| Formula | Symmetry | System | Method | Volume per atom [A^3/atom] | measured |
|---|---|---|---|---|---|
| K3TaTe2Se2 | Fmm2 | - | r²SCAN+rVV10 | 35 | - |
| NaInS2 | Pmc2_1 | - | HSE06+D3 | 26 | NaInS2 (R-3m): volume 20.76 Å³/atom (diffraction) |
| La3Ga | Pm-3m | - | r²SCAN+rVV10 | 29 | - |
| La4Pt2Au | I-42d | - | r2SCAN | 28 | - |
| Ga2SiO5 | Pnnm | - | r2SCAN | 12 | - |
| CuBe2BS4 | I-42m | - | r2SCAN | 14 | - |
| GdMn2H6 | F-43m | - | r2SCAN | 8 | - |
| K4CdP2 | R-3m | - | r2SCAN | 36 | - |
| KGeBrCl2 | Pnma | - | r²SCAN+rVV10 | 29 | - |
| ScRhP | P63/mmc | - | r2SCAN | 17 | - |
| Li2CaAl | Fm-3m | - | PBE | 21 | - |
| Sc2PdAu | Fm-3m | - | r2SCAN | 19 | - |
| Pb2BiVO6 | Cmc2_1 | - | r2SCAN | 16 | Pb2BiVO6 (Pc): volume 16.36 Å³/atom (diffraction) |
| Cr2Se3 | C2/m | - | r²SCAN+rVV10 | 20 | Cr2Se3 (R-3): volume 19.49 Å³/atom (diffraction) |
| Li2AgSb | F-43m | - | r2SCAN | 18 | volume 17.83 Å³/atom (diffraction) |
| LiWO3 | R3c | - | PBEsol | 10 | - |
| Sr2ZrTiO6 | P4/mmm | - | r2SCAN | 13 | - |
| Ir4ZnAl3 | Im-3m | - | PBEsol | 13 | - |
| KAl(CN2)2 | I4_1/acd | - | r2SCAN | 15 | - |
| Ba3CrN3 | P63/m | - | r2SCAN | 23 | - |
| KZrS2 | R-3m | - | PBE | 23 | - |
| LiMgSn4 | P4/mmm | - | PBE | 24 | - |
| KLiBe2F6 | P4_2/n | - | r²SCAN+rVV10 | 14 | - |
| BaCuSi2As3 | P21/m | - | r²SCAN+rVV10 | 23 | - |
| defect chalcopyrite HgAl2Se4 | I-4 | - | r2SCAN | 26 | volume 24.99 Å³/atom (diffraction) |
| CaHfRh4Si4 | P4/mmm | - | r2SCAN | 16 | - |
| K5La4Si4O16F | I-4 | - | r2SCAN | 14 | - |
| NbFeB | P-62m | - | r2SCAN | 11 | volume 11.22 Å³/atom (diffraction) |
| cubic CsPbF3 | Pm-3m | - | r²SCAN+rVV10 | 22 | volume 22.12 Å³/atom (diffraction) |
| CsCo2Sb2 | I4/mmm | without spin polarization | r2SCAN | 26 | - |
| ScTaS4 | P2/m | - | optB86b-vdW | 21 | - |
| Na2SiS3 | Cmc21 | - | r2SCAN | 24 | - |